Q: What does VASP (PBEsol with hybrid band edges) give for Al-doped Ge with a doping level of 10^17.9 cm⁻³ and a growth temperature of 750 °C?
A: The log10 of the holes per cm³ is 17.90, the acceptor level is 0.00694 eV and the supersaturation is -0.895 eV.

Task: estimate the ΔSCF r²SCAN with transition dipole from the orbitals result for the NV⁻ center in 3C-SiC with three Ge cap atoms under (−2, −2, +1.5)% strain.
Answer: radiative lifetime 35.6 ns

Task: estimate the r²SCAN, against HSE06's band edges result for a hydrogen interstitial ($\mathrm{H_{i}}$) in BaSrScAlPo$_{5}$ (space group Cmc2$_{1}$, No. 36).
Answer: formation energy of interstitial H⁺ at the valence-band top, from H2 gas 1.16 eV

Q: What does DFT-r2SCAN give for a ReSiB$_{2}$P$_{3}$(11$\bar{2}$0) slab (space group P6$_{3}$mc, No. 186)?
A: The surface energy is 2.23 J/m².

Task: estimate the PBE bands matched to HSE06, with golden-rule ionisation and PBE phonon scattering in an energy-diffusion equation result for 0.95 µm of GaAs, doped to 1e15 cm⁻³.
Answer: field at which holes ionise 10⁴ times per cm 0.296 MV/cm

When SrBe2N2 (I4/mcm) is measured, the volume is 11.93 Å³/atom (diffraction).
Q: What does DFT-r2SCAN give for SrBe$_{2}$N$_{2}$ (space group P$\bar{3}$m1, No. 164)?
A: The volume is 10.2 Å³ per atom.

In experiments on ZnO (P63mc), the band gap is 3.2 eV (300 K).
Q: What does DFT-HSE06 give for zinc(II) oxide (ZnO) (space group P4$_{2}$/mnm, No. 136)?
A: The calculated least direct gap is 2.53 eV.

Task: estimate the DFT-r2SCAN result for yttrium orthoaluminate (YAlO$_{3}$) (space group Cmcm, No. 63).
Answer: net magnetic moment 0.00 μB per atom

Q: What does DFT-r2SCAN give for Rb$_{4}$ZrO$_{4}$ (space group P$\bar{4}$2$_{1}$c, No. 114)?
A: The net magnetic moment is 0.00 μB per atom.

Q: What does r²SCAN+rVV10 give for Ni$_{6}$InTe$_{2}$ (space group Cmcm, No. 63)?
A: The net magnetic moment is 0.00 μB per atom.

Q: What does DFT-r2SCAN give for a BaSrCu$_{4}$(10$\bar{1}$2) slab (space group P6/mmm, No. 191)?
A: The surface energy is 0.64 J/m².

Q: What does r²SCAN+rVV10 give for BaNiRuP$_{2}$ (space group P4/nmm, No. 129)?
A: The density is 6.28 g/cm³, the energy above competing phases is 10 meV/atom, the cohesive energy is 5.16 eV/atom and the states at Fermi level is 0.58 per eV per atom.